Computed values

ZnAlSbTe (R3m, no. 160) by r²SCAN+rVV10 -> volume 29 A^3/atom
GdNi₂ intermetallic (Fd3̄m, no. 227) by BEEF-vdW (remark: the magnetic order is undecided) -> magnetization M 0.0 μB/atom [experiment: saturation moment per atom 2.307 μB (magnetization)]